Calculated properties

RhLiS2 [R-3m, #166] by hybrid DFT (HSE06) => calculated energy gap 2.0 eV
AlNb2C MAX phase [P6_3/mmc, #194] by DFT (r2SCAN) => lowest principal value of ρe-ph at 300 K from the r2SCAN functional 11.88 μΩ·cm
Cd2HgSe3 [Cc, #9] by G0W0 from r2SCAN (with r2SCAN's spin-orbit coupling added) => calculated minimum direct band gap (G0W0+SOC) 0.78 eV, calculated energy of the minimum direct gap above Eg in G₀W₀ with SO coupling 0.00 eV
Na2C2O4 [P21/c] by r2SCAN+rVV10 => formation enthalpy -1.7 eV atom⁻¹ [expt.: formation enthalpy -1323 kJ/mol (powder, 298.15 K, solution calorimetry)]
orthorhombic copper zinc silicon sulfide, gap: HSE06, wavelength: 1550, thickness: 500 by r2SCAN+rVV10 with independent particles and HSE06's gap => difference in optical absorption threshold between polarizations 0.24 eV, optical absorption coefficient α at 1550 nm 0.00 per μm, theoretical maximum solar cell efficiency for a film 500 nm thick 5.2 %, high-frequency dielectric constant ε∞ in the independent-particle approximation 6.27
Hf2CuGe4 [Cmcm] by DFT (r2SCAN) => calculated energy gap 0.0 eV
Bi2BaCs [Pmmm, #47] by DFT (r2SCAN) => calculated energy gap 0.0 eV
CaSiO3 [Pbca] by HSE06 with spin-orbit coupling => HSE06 direct–fundamental gap difference including SOC 0.00 eV, HSE06 band gap reduction due to spin-orbit coupling 0.00 eV
AlMoFe2 [Fm-3m, #225] by DFT (r2SCAN) => formation enthalpy -0.1 eV atom⁻¹
rock-salt yttrium monotelluride [Fm-3m, #225], non-spin-polarized by r2SCAN+rVV10 => calculated energy gap 0.0 eV [expt.: YTe (Fm-3m): band gap 0 eV (a metal, no gap)]
Co3Mn4 [R-3, #148] by r2SCAN+DMFT at 600 K with a fixed double counting => resistivity change with the assumed scattering rate scaled by 0.1 4 %, paramagnetic-state power factor at 600 K from dynamical mean-field theory 1.4 μW/(cm K²), electronic contribution to the thermal conductivity of the paramagnetic phase at 600 K (DMFT) 13.3 W m-1 K-1
chalcopyrite AgGaSe2 [I-42d] by Boltzmann equation in r2SCAN => coherence fraction κC/(κP + κC) at 300 K from r2SCAN BTE calculations 14.80 %, κL anisotropy (max/min) at 300 K from the r²SCAN phonon BTE 1.14, lowest directional κL at 300 K (r2SCAN, phonon BTE) 0.77 W m-1 K-1, mean fractional phonon linewidth at T = 300 K from r²SCAN Boltzmann transport calculations 5.08 %, r²SCAN-calculated mean κph at 300 K 0.83 W m-1 K-1 [expt.: thermal conductivity 1 W/(m K) (295 K)]
Co2CaSi2 [I4/mmm, #139] by DFT (r2SCAN) => cell volume per atom 15 Å³ per atom
BiLuTe3 [R3m, #160], temperature: 300 by Boltzmann equation in the hybrid HSE06+D3 => direction-averaged lattice thermal conductivity κ_lat at 300 K from the HSE06 phonon BTE 2.77 W m-1 K-1, smallest eigenvalue of κ_lat (HSE06, phonon BTE, T = 300 K) 1.77 W m-1 K-1, max/min LTC anisotropy at 300 K (DFT-HSE06 + BTE) 1.85, average fractional linewidth Γ/ω at T = 300 K from the HSE06 phonon BTE 1.16 %, fractional contribution of the wave-like channel to κph at T = 300 K (BTE, HSE06 force constants) 2.32 %
BaScPd2 [Pmmn] by r2SCAN+rVV10, from the Fermi surface => direction-averaged plasma frequency 3.11 eV
LaSbO4 (lanthanum orthoantimonate) [P2_1/c, #14] by Boltzmann equation in r2SCAN => coherence fraction κC/(κP + κC) at 300 K from r2SCAN BTE calculations 9.52 %, κL anisotropy (max/min) at 300 K from the r²SCAN phonon BTE 1.71, smallest principal value of the lattice thermal conductivity tensor at 300 K calculated with the r²SCAN functional 3.08 W m-1 K-1, mean fractional phonon linewidth at T = 300 K from r²SCAN Boltzmann transport calculations 2.06 %, isotropic average of the lattice thermal conductivity tensor at 300 K (Boltzmann transport, r2SCAN meta-GGA) 4.39 W m-1 K-1
Ta2Ni3Si [P63/mmc] by DFT-PBEsol => cell volume per atom 13 Å³ per atom
CdCaF4 [P4/mmm, #123] by r2SCAN+rVV10 => net spin moment 0.0 Bohr magnetons per atom
Sc2Si2O7 (scandium disilicate) [P2_1/c, #14] by hybrid DFT (HSE06) => calculated minimum direct band gap 6.89 eV
GaPtTi2(112) surface [I4/mmm, #139] by DFT (r2SCAN) => E_surf 1.7 J/m²
PtLaSi2 [Cmcm, #63] by DFT (r2SCAN) => cell volume per atom 20 Å³ per atom
ZrPbO4(11-1) surface [P2/c, #13] by DFT (r2SCAN) => E_surf 1.1 J/m²
As2Se2S [C2/m, #12] by an independent-particle absorption spectrum (r2SCAN, shifted to HSE06's gap) => calculated absorption onset relative to the band gap 0.11 eV, 589 nm birefringence 1.123, real part of the complex refractive index at 589 nm 5.12 [expt.: As2Se2S (amorphous): refractive index 2.7 (at 1550 nm)]
VMg2O3 [P-3m1, #164] by DFT (r2SCAN) (remark: without scattering by spins) => lattice thermal conductivity κa at 300 K from r2SCAN BTE calculations 33.18 W m-1 K-1, b-axis κl at T = 300 K obtained by solving the BTE with the r²SCAN functional 33.18 W m-1 K-1, κL along c at 300 K (r2SCAN-BTE) 25.15 W m-1 K-1, isotopically pure average lattice thermal conductivity at 300 K (r2SCAN, BTE) 32.91 W m-1 K-1, lattice thermal conductivity along the most conductive direction at 300 K (BTE, r2SCAN) 33.18 W m-1 K-1